DFT results

## rhombohedral Be1 Cd4 Te5 in R3m, rhombohedral
HISS+SOC results
calculated smallest direct gap: 1.749 eV

## cubic Mn1 Rh1 Sn1 Ti1 in F-43m, cubic, constrained to the TiMnCoSn lattice
mBEEF results
calculated smallest direct gap: 0.724 eV

## rhombohedral Hg2 Pb5 S4 Se3 in R3m, rhombohedral
HISS results
calculated smallest direct gap: 1.350 eV
directional harmonic mean hole mass ⟨1/mh*⟩⁻¹: 0.707 m0

## GeSi5 in P3m1
HSE03 results
calculated smallest direct gap: 1.980 eV

## monoclinic Hf1 Mg2 O1 S3 in Cm, monoclinic
hybrid DFT (HSE06) results
calculated smallest direct gap: 3.448 eV
directional harmonic mean hole mass ⟨1/mh*⟩⁻¹: 0.630 m0
modulus of rigidity (Hill average): 24.64 GPa
Young's modulus E in the Hill approximation: 61.19 GPa
Poisson's ratio (Voigt–Reuss–Hill average): 0.242
polycrystalline longitudinal sound velocity: 4.363 km s⁻¹

## CaSiSeO6 in P312
GW (G0W0@PBE) results
calculated smallest direct gap: 6.129 eV

## delta-GaSe in P6_3mc, hexagonal, +2% uniaxial deformation along [1-100], cell otherwise fixed
rVV10 results
calculated smallest direct gap: 0.161 eV
measured: GaSe (P63mc): band gap = 3.0 eV (film, 2 layers, 77 K, scanning tunnelling spectroscopy)

## rhombohedral Hg1 Mg1 S2 in R-3m, rhombohedral
hybrid DFT (HSE06) results
calculated smallest direct gap: 3.040 eV